DFT results

Hf1 N3 Zr2 (P21/m, No. 11) | HSEsol | V/N: 12 Å3/atom
RuRh2Al3 (P-3m1) | DFT-r2SCAN | V/N: 13 Å3/atom
Si2 Sn3 (R-3m, No. 166), (0001) in-plane biaxial strain of +2% | vdW-DF3-opt1 | V/N: 30 Å3/atom
Co8 In3 Mn4 Zn1 (Pm-3m, No. 221), (110) in-plane biaxial strain of -0.5% | PET-OMat-S (machine-learned potential) | V/N: 13 Å3/atom
Cl2 O2 Te1 (Fdd2, No. 43) | r2SCAN+D3(BJ) | V/N: 24 Å3/atom
Hf5Mn4Cu (P4/mmm) | DFT (LDA) | V/N: 15 Å3/atom
Mg4 S1 Se2 Te1 (C222, No. 21), chemically ordered, C222 | DFT-PBEsol | V/N: 27 Å3/atom
C2 P2 Sc3 V1 (P-3m1, No. 164) | DFT-r2SCAN | V/N: 14 Å3/atom
Cu4 La3 Sn4 (I-43m, No. 217) | DFT-PBEsol | V/N: 23 Å3/atom
C14H14N4O6 (P-1, No. 2) | r2SCAN+rVV10 | V/N: 9 Å3/atom [expt.: volume = 9.58 Å³/atom (150 K, diffraction)]
Co3 Ir1 Ni1 (Imm2, No. 44), (010) in-plane biaxial strain of -1% | DFT-r2SCAN | V/N: 11 Å3/atom
Ba3 Eu1 O10 Ti4 (I4/mmm, No. 139) | DFT-HSE06 | V/N: 14 Å3/atom
C16Cl8N2 (P-1) | rVV10 | V/N: 16 Å3/atom
CH4N2S (P-421m, No. 113) | rVV10 | V/N: 12 Å3/atom
O10 Sr4 Zr3 (I4/mmm, No. 139) | rigid-ion Morse (force field) | V/N: 15 Å3/atom
CS2 (P42/mnm), +1.5% biaxial strain in the (001) plane | r2SCAN+D3(BJ) | V/N: 27 Å3/atom
B3 Os2 (P63/mmc, No. 194) | DFT-PBEsol | V/N: 9 Å3/atom
Au1 Cu1 Sn1 (I4/mmm, No. 139), +2.4% axial strain in the [100] direction | DFT-PBEsol | V/N: 18 Å3/atom
ZnSiO3 (Ibam), +2% uniaxial strain along [001] | DFT-r2SCAN | V/N: 14 Å3/atom [expt.: unstrained ZnSiO3 (C2/c): volume = 11.05 Å³/atom (diffraction)]
Co1 Cu4 Pt3 (C2/m, No. 12) | DFT-PBEsol | V/N: 13 Å3/atom
MgGa6Al (P4/mmm), at 7.5 GPa | DFT-r2SCAN | V/N: 16 Å3/atom
MgHg2S3 (Cc), +1.2% uniaxial strain along [010] | PBEsol+D3(BJ) | V/N: 24 Å3/atom
C16H12Se2 (P21/c, No. 14) | r2SCAN+D3(BJ) | V/N: 11 Å3/atom
Ni6 Zr7 (R-3m, No. 166) | DFT-PBEsol | V/N: 16 Å3/atom